DFT results

We ran PBEsol on NiAs-type magnesium telluride (-1% biaxial strain parallel to (10-10)) and found that its calculated direct gap Eg,dir is 1.921 eV. Measurements on unstrained MgTe (zincblende, F-43m) find a band gap of 3.4 eV (direct, low temperature).

We ran GLLB-SC on Zn4SSe2Te in I-4 (+2.25% [100] uniaxial strain) and found that its calculated direct gap Eg,dir is 2.002 eV.

We ran PBE0@PBE on Al2O3 (aluminum(III) oxide) in R-3 ((0001) biaxial strain, ε∥ = +1.6%, ε⊥ = 0) and found that its calculated direct gap Eg,dir is 7.892 eV. In the lab, unstrained Al2O3 (α, R-3c) shows a band gap of 8.7 eV (single crystal).

We ran r²SCAN+D4 on CuGaSiO4 in Cc (+1% biaxial strain in the (001) plane, other dimensions held) and found that its calculated direct gap Eg,dir is 1.264 eV.

When Zn3STe2 in P3m1 is calculated with GW (G₀W₀@PBE), the calculated direct gap Eg,dir is 0.972 eV.

When AlCl3 (aluminium trichloride) in C2/m ((001) biaxial strain, ε∥ = +2%, ε⊥ = 0) is calculated with HSE06, the calculated direct gap Eg,dir is 6.679 eV.

We ran GW (G₀W₀@PBE) on ScLi2SbS4 in C2/m and found that its calculated direct gap Eg,dir is 2.667 eV.

When BaSrTi2O6 (BST 50/50) in P4mm is calculated with GW (G₀W₀@PBE), the calculated direct gap Eg,dir is 3.743 eV. Measurements on BaSrTi2O6 (alloy, Pm-3m) find a smallest direct gap of 3.96 eV (film, optical transmittance).